Computed values

Task: estimate the PBEsol result for a Ge-on-P substitution (site 1 of 2) in GaAl4P2Sb3 [Cm, #8] (1/6 substitution).
Answer: calculated widest gap near the Fermi level 0.368 eV and calculated gap between filled and empty levels 0.000 eV

Task: estimate the HSEsol result for the (0001) surface of trigonal Te [P3121] (21.8 Å film).
Answer: calculated band gap 0.0 eV
When bulk Te (P3121) is measured, the band gap is 0.33 eV.

Q: What does GLLB-SC give for wurtzite SiC(10-10) surface (film thickness: 10.6 Å, termination: H)?
A: The calculated smallest direct gap is 4.803 eV.
As measured, bulk SiC (cubic, F-43m) has a smallest direct gap of 6.0 eV (300 K).

Q: What does MACE-MPA-0 (machine-learned potential) give for ferroelectric LiNbO3(11-20) surface (5.1 Å thick film)?
A: The surface energy is 0.8 J/m2.

Q: What does AM05 give for the (11-20) surface of InGa2AlAs4 [R3m] (6.2 Å film) (remark: doubtful: it includes the strain energy of another functional's geometry)?
A: The surface energy is 0.6 J/m2.

Task: estimate the HSE06 result for scheelite-type ThGeO4(0 0 1) surface (8.6 Å thick film).
Answer: electron affinity 2.3 eV

Q: What does HSE06@PBE give for SrLaGaO4(1 0 0) surface [I4mm, #107] (9.6 Å thick film)?
A: The ionization energy is 5.6 eV.

Task: estimate the PBE result for Sc2O3(0001) surface [P-3m1, #164] (5.6 Å thick film).
Answer: calculated band gap 4.0 eV
Experimentally, bulk Sc2O3 (Ia-3) has a band gap of 6.0 eV (approximate).